[PBE] cubic strontium titanium trioxide [Pm-3m, no. 221], uniaxially strained by +2.4% along [111]: energy relative to the unstrained cell = 5.395 meV/atom, uniaxial stress, positive in tension = 6.204 GPa
[RPBE] ScTaInC [P3m1, no. 156], P3m1 atomic arrangement with 17% mixed pairs (remark: doubtful: it includes the strain energy of another functional's geometry): formation energy = -0.54 eV per atom
[LDA] GeP, sheet, -1% biaxial strain in its plane: electron effective mass = 0.25 electron masses
[r2SCAN] CdZn2OTe2 [Cm]: mean distance from the O site to its 4 nearest neighbours = 2.133 Å
[LDA] CrSnF6 [R-3, no. 148], cell parameters taken from CuSnF6: magnetic moment = 0.39 μB per atom
[MACE-MPA-0 (machine-learned potential)] SnCoH3 [Cmcm]: formation energy = 0.11 eV per atom
[SevenNet-0 (machine-learned potential)] lead zirconate titanate 50/50 [P4/mmm, no. 123]: elastic constant C44 = 65.61 GPa
[rigid-ion Morse (force field)] Sr3ZrTi2O9 [P4/mmm, no. 123], under biaxial strain of +2% in the (110) plane: volume = 13.3 Å³ per atom
[PBE] Pd2TeSe3 [P2_1, no. 4], -2.25% (010) biaxial strain, out-of-plane dimension fixed: density of states within about 0.4 eV of the Fermi level = 0.544 states/eV per atom
[r2SCAN] ZrAg [R-3m]: density = 8.260 g/cm³, mean distance to the nearest neighbour = 3.003 Å, lattice constant a = 3.003 Å, lattice constant c = 15.37 Å, shortest distance from Ag to another atom = 3.003 Å
[PBEsol] HgPbO3 [R32, no. 155], under biaxial strain of -1% in the (0001) plane (remark: doubtful): density of states within about 0.2 eV of the Fermi level = 0.170 states/eV per atom
[optB88-vdW] AgNi2Al [F-43m, no. 216], at 6 GPa: volume = 12.7 Å³ per atom
[PBE] B2 MgLu [Pm-3m]: density of states within about 0.2 eV of the Fermi level = 1.032 states/eV per atom, mean Fermi velocity = 4.156 10⁵ m/s
[mBJ] Cd3CoSe2S2 [Amm2], spins ferromagnetic: largest spin moment on one atom = 2.621 μB
[PBEsol] copper [I4/mmm, no. 139]: lattice constant a = 2.913 Å, lattice constant c = 2.687 Å, density = 9.253 g/cm³, mean distance to the nearest neighbour = 2.459 Å, shortest distance from Cu to another atom = 2.459 Å; vs experiment: Cu (fcc, Fm-3m): density 8.9 g/cm³
[PBEsol] SnSi2Ge3 [C222, no. 21], under biaxial strain of +2% in the (001) plane: volume = 24.1 Å³ per atom
[PET-OMAD-S (machine-learned potential)] MgN2 [I4/mmm, no. 139]: formation energy = 0.05 eV per atom
[HSEsol] cadmium dichloride [R-3m, no. 166]: theoretical band gap = 4.50 eV; vs experiment: band gap 6.4 eV (single crystal, near-normal-incidence reflectance)
[LDA] Pb2NbTiO6 [P4/mmm, no. 123], under biaxial strain of +2.4% in the (110) plane: strain normal to the (110) plane = -2.285 %
[optB88-vdW] CuAg [Pm-3m]: density of states within about 0.2 eV of the Fermi level = 0.294 states/eV per atom, mean Fermi velocity = 12.61 10⁵ m/s, shear modulus (Hill average) = 24.51 GPa, Young's modulus (Hill average) = 68.68 GPa, elastic constant C11 = 119.5 GPa, elastic constant C12 = 113.7 GPa
[PBE] HfBiCl, sheet, +2% in-plane biaxial strain: lowest optical phonon at the zone centre (negative if imaginary) = 32.77 cm⁻¹
[r2SCAN] Sn2SiGe3 [Cm, no. 8], uniaxially strained by +1% along [010]: volume = 26.2 Å³ per atom
[MACE-MPA-0 (machine-learned potential)] lutetium orthoniobate [P2_1, no. 4]: volume = 12.0 Å³ per atom
[MACE-MPA-0 (machine-learned potential)] CoNiCuAl3 [Pm], -2.25% biaxial strain in the (010) plane, other dimensions held: energy relative to the unstrained cell = 14.51 meV/atom, mean in-plane stress, positive in tension = -9.019 GPa
[r2SCAN] Ba4Mg3NiF16 [Cm, no. 8]: largest spin moment on one atom = 1.770 μB
[PBE+D3(BJ)] GaInSb2 [P3m1]: formation energy = -0.06 eV per atom
[r²SCAN+D3(BJ)] SnSiO4 [Cmmm, no. 65], under +3.6% shear between [100] and [001] (remark: doubtful: it includes the strain energy of another functional's geometry): energy relative to the unstrained cell = 8.152 meV/atom
[PBE0@PBE] GeSiO4 [P2_1, no. 4], uniaxially strained by +1.6% along [001]: theoretical smallest direct gap = 6.885 eV
[PET-OMat-S (machine-learned potential)] α-Zr [P63/mmc]: lowest optical phonon at the zone centre (negative if imaginary) = 57.47 cm⁻¹
[SevenNet-0 (machine-learned potential)] Mn2FeNi9 [P4/mmm, no. 123] (remark: without LO-TO splitting): highest zone-center phonon = 290 cm⁻¹
[LDA] nickel diarsenide [C2/c, no. 15]: formation energy = -0.17 eV per atom
[PBEsol] FeB [Pnma], +2% biaxial strain in the (010) plane, other dimensions held (remark: doubtful): energy relative to the unstrained cell = 12.59 meV/atom